When ScInGa2O6 [#146] (+0.8% biaxial strain in the (0001) plane) is calculated with MACE-MPA-0 (machine-learned potential), the V/N is 11.3 A^3/atom.
We ran PBE+D3(BJ) on AgCu4Al5 [C2/m] (+3.6% uniaxial strain along [010]) and found that its V/N is 14.6 A^3/atom.
We ran GGA-PBEsol on CuPt-ordered GaInSb2 [R3m] and found that its V/N is 31.6 A^3/atom.
We ran PET-OMAD-S (machine-learned potential) on Hf3CN2 [#12] and found that its V/N is 11.7 A^3/atom.
We ran PET-MAD-S 1.6 (machine-learned potential) on In2TeS [#8] and found that its V/N is 29.1 A^3/atom.
When Ti6CN5 [#10] (+3% uniaxial strain along [010]) is calculated with GFN1-xTB (tight binding), the V/N is 9.4 A^3/atom.
We ran PET-MAD-S 1.6 (machine-learned potential) on Ag3Sn [Pm-3m] and found that its V/N is 19.0 A^3/atom. Measurements on Ag3Sn (Pmmn) find a volume of 18.49 Å³/atom (diffraction).
We ran PET-OMAD-S (machine-learned potential) on orthorhombic zinc germanium nitride [#33] and found that its V/N is 11.3 A^3/atom. Experiment gives it a volume of 11.40 Å³/atom (diffraction).
We ran PBE+U on K2CuSb [#63] and found that its V/N is 33.7 A^3/atom.
When WMo3 [#12] (Immm order) is calculated with PET-OMat-S (machine-learned potential), the V/N is 15.9 A^3/atom.
When GeSi7 [#38] (+1% biaxial strain in the (100) plane) is calculated with Tersoff (force field), the V/N is 20.6 A^3/atom.
When AgZn [#123] is calculated with DFT-LDA, the V/N is 14.6 A^3/atom. In experiments on AgZn (Pm-3m), the volume is 15.72 Å³/atom (diffraction).
We ran GGA-PBEsol on CdMg2ZnO4 [Amm2] and found that its V/N is 13.5 A^3/atom.
When cubic barium chloride [#225] is calculated with GGA-PBEsol, the V/N is 31.6 A^3/atom. In the lab, BaCl2 (Fm-3m) shows a volume of 32.95 Å³/atom (diffraction).
We ran GGA-PBEsol on BaSnO3 [Imma] (-1.6% uniaxial strain along [001]) and found that its V/N is 14.0 A^3/atom. Experiment gives unstrained BaSnO3 (Pm-3m) a volume of 13.87 Å³/atom (diffraction).
We ran DFT-LDA on Sc2Cd3Sb4 [#215] (at 1 GPa) and found that its V/N is 29.7 A^3/atom.
When In3As2Sb [P1] is calculated with PET-OMat-S+D3(BJ) (machine-learned potential), the V/N is 30.7 A^3/atom.
When Ru [Im-3m] is calculated with DFT-LDA, the V/N is 13.5 A^3/atom. Experiment gives Ru (P63/mmc) a volume of 13.57 Å³/atom (diffraction).
When Mo2O3S3 [#12] (at 5 GPa) is calculated with GGA-PBEsol, the V/N is 18.0 A^3/atom.
We ran SevenNet-0 (machine-learned potential) on L12 Pt3Mn and found that its V/N is 15.2 A^3/atom. Experiment gives it a volume of 14.83 Å³/atom (diffraction).
We ran r²SCAN on TaWMo2As4 [#25] and found that its V/N is 16.5 A^3/atom.
When 18R-ZnS [R3m] (+0.5% uniaxial strain along [0001]) is calculated with PET-MAD-S 1.6 (machine-learned potential), the V/N is 19.6 A^3/atom. When unstrained ZnS (P63mc) is measured, the volume is 19.81 Å³/atom (diffraction).
When Ni2PAs [Amm2] is calculated with PET-OMat-S (machine-learned potential), the V/N is 13.5 A^3/atom.
We ran PBE+D3(BJ) on Sr4BiSb [Cmmm] and found that its V/N is 37.5 A^3/atom.